ScPd2Zn3 (P4mm) by HSE06 → atomic volume 15.7 Å3/atom
Rh2NiSb (I4/mmm) by r2SCAN → min. optical phonon freq. at Γ (imag. as negative) -148.1 cm-1
CaPt3P (P4mm) by r2SCAN → ρ(300 K) 26.7 μΩ·cm
Zn2Cu (P4/nmm), -2.4% biaxial strain in the (001) plane by r2SCAN → atomic volume 13.1 Å3/atom
Sc2Co5IrB4 (Cmmm) by PBEsol (remark: doubtful: the cell and its end members may not have kept one structure) → mixing enthalpy with respect to P6/mmm ScIr3B2 and P6/mmm ScCo3B2 -0.226 meV/atom
Ag2MnSiS3Se (Cm) by HSE06 → net spin moment 0.62 μB/atom
Mg3CdZn4Se8 (P3m1) by PBEsol → K0 55 GPa
In5PAs2Sb2 (Imm2) by r2SCAN → enthalpy of formation -0.31 eV/atom
ordered ZnSe0.75Te0.25 (Cm) by PBEsol+D3 → min. optical phonon freq. at Γ (imag. as negative) 36.25 cm-1
Sr2BiSbO6 (R-3), at 8 GPa by PBEsol → ε(0) 26.5
MoAl2 (Cmcm) by PBEsol → density of states N(E) averaged over approximately EF ± 0.2 eV 0.298 states/eV per atom, Hill shear modulus 104.0 GPa, Hill Young's modulus EH 255.3 GPa, νH 0.227, aggregate compressional wave velocity VP 7.275 km s⁻¹, transverse elastic wave velocity in the polycrystal 4.322 km s⁻¹
Na2LiCe3S6 (C2/m) by AM05 → net spin moment 0.25 μB/atom
LuScCCl2 (P2/m) by rVV10 (remark: doubtful: it relaxed to a cell whose proportions differ from the given one's by over 8%) → electron effective mass 0.56 m₀
Ta3Au (P4/mmm) by r2SCAN → basal-plane ρλ 9.621 10⁻¹⁶ Ω m², out-of-plane (c-axis) ρλ product 9.416 10⁻¹⁶ Ω m²
rock-salt indium arsenide (Fm-3m) by PBEsol (remark: doubtful) → ρ(300 K) 23.2 μΩ·cm
Pb2SnSSe2 (Imm2) by rev-vdW-DF2 → atomic volume 29.0 Å3/atom
WSe3 (tungsten triselenide) (Pm-3m) by PET-OMAD-S (machine-learned potential) → atomic volume 29.1 Å3/atom
VMo3Ru4 (P-6m2) by r2SCAN → density of states N(E) averaged over approximately EF ± 0.2 eV 0.911 states/eV per atom, electron spin polarization in an energy window around EF -1.66 %, maximum spin magnetic moment on a single atom 1.109 Bohr magnetons
PtNi (R-3m) by optB86b-vdW → density of states N(E) averaged over approximately EF ± 0.2 eV 1.504 states/eV per atom, Fermi-surface average of vF 3.239 10⁵ m/s, electron spin polarization in an energy window around EF -63.50 %, maximum spin magnetic moment on a single atom 0.751 Bohr magnetons [experiment: Ni0.5Pt0.5 (alloy, Fm-3m): ordered moment 0.28 μB (for Ni, magnetic diffuse neutron scattering)]
Ti3TaIn2C2 (P3m1) by PET-MAD-S 1.6 (machine-learned potential) → K0 124 GPa
Rb2SbF5 (rubidium pentafluoroantimonate) (Cmcm) by LDA → atomic volume 17.3 Å3/atom
Ag2SbTe (P-6m2) by MACE-MPA-0 (machine-learned potential) → Hill shear modulus 12.68 GPa, Hill Young's modulus EH 35.43 GPa, elastic stiffness c11 71.42 GPa, elastic stiffness c12 53.86 GPa, elastic stiffness c13 46.71 GPa, elastic stiffness c33 78.69 GPa
Be4SeO3 (P-43m) by LDA → Hill shear modulus 107.8 GPa, Hill Young's modulus EH 265.2 GPa, Γ-point frequency of the computational cell's topmost phonon branch 951.5 cm-1, mixing enthalpy with respect to F-43m BeSe and F-43m BeO 430.5 meV/atom, νH 0.230, aggregate compressional wave velocity VP 8.988 km s⁻¹
ordered Cd0.25Zn0.75O (P-4m2) by HSE06 (remark: without LO-TO splitting) → ω_max(Γ) 548 cm-1
Al6P3As2Sb (P-4m2) by TM → theoretical Eg^dir 0.897 eV
Sc2RhZn (Fm-3m) by PBEsol → density of states N(E) averaged over approximately EF ± 0.2 eV 0.606 states/eV per atom, Fermi-surface average of vF 5.271 10⁵ m/s, Hill shear modulus 39.75 GPa, Hill Young's modulus EH 107.0 GPa, elastic stiffness c11 157.2 GPa, elastic stiffness c12 94.50 GPa
Al5P2As2Sb (I-4m2) by PET-OMAD-S (machine-learned potential) → elastic stiffness c44 46.90 GPa, νH 0.281, Vickers hardness HV from an empirical formula 5.349 GPa, aggregate compressional wave velocity VP 5.862 km s⁻¹, transverse elastic wave velocity in the polycrystal 3.234 km s⁻¹, Debye temperature ΘD from the average sound velocity 377.5 K
PbCd5Te6 (R3) by AM05 → enthalpy of formation -0.35 eV/atom
Au3CuAg2 (C2/m) by PBEsol → atomic volume 16.0 Å3/atom
ordered Mg0.5Hg0.5O (R-3m), +2% uniaxial strain along [1-100] by DD-RSH-CAM → theoretical electronic band gap 4.21 eV
Ba4MnZn3Ge4 (I-42m) by PBEsol → min. optical phonon freq. at Γ (imag. as negative) 62.44 cm-1
In2Te (C2/m) by SOGGA → atomic volume 28.6 Å3/atom